Simulation summary

rVV10 run on CO2 (R-3c), at 1 GPa (remark: without LO-TO splitting) finished: top optical phonon = 2319 cm-1; vs experimental value: CO2 (alpha-CO2 (cubic), Pa-3): highest zone-centre phonon = 2344 cm⁻¹ (film, 65 K, infrared transmission spectroscopy)
LDA run on W3Se2Te4 (P-6m2) (remark: doubtful: it includes the strain energy of another functional's geometry) finished: energy of formation = -0.12 eV/atom